formula	symmetry	case	measured	theory	remark	E_form [eV/atom]
BaLaPt4	F-43m	-	-	WC	-	-0.91
Hg4P2BrCl	I-4	-	-	MACE-MPA-0 (machine-learned potential)	-	-0.24
U3Si (triuranium silicide)	I4/mmm	C2/m before relaxation	U3Si (I4/mcm): formation enthalpy = -22 kcal/mol (298 K)	PBEsol	-	-0.24
BaSrYNbO6	I-4	-	-	PBEsol	-	-3.18
ZrTiSe2Te2	P-3m1	-	-	rev-vdW-DF2	-	-0.98
Ta5V2	R-3m	-	-	PET-OMat-S (machine-learned potential)	-	0.04
Y2Au2ZnHg2	P-1	P-1 order with 75% unlike pairs	-	PET-MAD-S 1.6 (machine-learned potential)	-	-0.60
Nb2W3	R-3m	-	-	RPA@r²SCAN	-	-0.05
Cs2PuO2Cl4	C2/m	-	-	PBEsol	-	-2.16
Ta2SnS2Se4	P3m1	-	-	PET-OMat-S (machine-learned potential)	doubtful: it includes the strain energy of another functional's geometry	-0.55
Ge4SSe3	P4/mmm	-	-	r2SCAN	doubtful: it includes the strain energy of another functional's geometry	-0.13
Cu5Co3PtNi	P4mm	-	-	LDA	doubtful: it includes the strain energy of another functional's geometry	0.17
InSn3	I-42d	-	-	r2SCAN	-	0.09
C2H4N2O2	P21/c	-	formation enthalpy = -331 kJ/mol, or -0.3431 eV/atom (from enthalpy of combustion)	MACE-MPA-0+D3(BJ) (machine-learned potential)	-	-0.58
Sc4Sb2SiP	P-3m1	-	-	PBEsol	-	-0.99
Sr2CaIrS6	P21/c	-	-	SCAN+rVV10	doubtful: it includes the strain energy of another functional's geometry	-1.46
Zr2Au4Mg3	P-3m1	-	-	AM05	doubtful: it includes the strain energy of another functional's geometry	-0.48
Ti2ZrGeO8	I-42m	-	-	LDA	doubtful: it includes the strain energy of another functional's geometry	-3.12
Ti5NbC3	P31m	-	-	r2SCAN	-	-0.73
RhRu6	R-3m	-	-	PBEsol	-	0.09
PdAgGa2	P4/mmm	-	-	HSE06	-	-0.34
Hf6InBi	Pm-3	-	-	PBEsol	-	-0.11
Ni6AgAuZn4	I4/mmm	-	-	r2SCAN	-	-0.10
La2MnAlO6	R-3	-	-	r²SCAN+rVV10	-	-3.34